DFT results

tetragonal Na2TlAsSe4 (space group No. 121)
functional: r²SCAN
atomic volume: 29.2 Å^3/atom

monoclinic Zr2TiTe6 (zirconium titanium telluride) (space group No. 12)
functional: revTPSS
remark: doubtful: it includes the strain energy of another functional's geometry
ΔE_f: -0.86 eV per atom

monoclinic ZrTi2S2Se4 (space group No. 5)
functional: r²SCAN+rVV10
calculated direct gap E_g,dir: 0.643 eV

Mn2FeAl (space group P4/mmm)
functional: HSE
remark: doubtful: it relaxed to a cell whose proportions differ from the given one's by over 8%
ΔE_f: -0.06 eV per atom

CaPbO2S (space group P4mm)
functional: GGA-PBEsol
near-Fermi-level density of states (DOS, window half-width ≈ 0.2 eV): 0.187 states/eV per atom

KTaO3 (space group Cmmm)
functional: PET-OMAD-S (machine-learned potential)
atomic volume: 13.3 Å^3/atom
measured: KTaO3 (Pm-3m): volume = 12.69 Å³/atom (298 K, diffraction)

rhombohedral Sn3Si5 (tin silicide) (space group No. 160)
functional: GGA-PBEsol
near-Fermi-level density of states (DOS, window half-width ≈ 0.2 eV): 0.032 states/eV per atom
polycrystalline shear modulus in the Voigt-Reuss-Hill approximation: 41.06 GPa
VRH-averaged elastic modulus E: 102.3 GPa
C11: 125.5 GPa
C12: 39.80 GPa
C13: 33.38 GPa

monoclinic Ca3La3Al2GaSi3 (space group No. 5)
functional: PET-OMat-S (machine-learned potential)
transverse elastic wave velocity in the polycrystal: 2.808 km/s
Θ_D (elastic): 311.1 K

trigonal Ti2TaAlC2 (titanium tantalum aluminum carbide) (space group No. 156)
functional: WC
near-Fermi-level density of states (DOS, window half-width ≈ 0.4 eV): 0.334 states/eV per atom

orthorhombic In2Ga3AlAs6 (indium gallium aluminum arsenide) (space group No. 25)
functional: r²SCAN
calculated band gap E_g: 0.65 eV

orthorhombic CsRbAu2F8 (cesium rubidium gold fluoride) (space group No. 44)
functional: r²SCAN
remark: doubtful: two programs disagree under PBEsol
direction-averaged hole mass m_h (harmonic mean): 2.451 mₑ

trigonal GeS2 (space group No. 152), (0001) in-plane biaxial strain of -0.75%
functional: HSE
wavenumber of the lowest-lying optical phonon at the Brillouin zone centre (negative if imaginary): 56.51 1/cm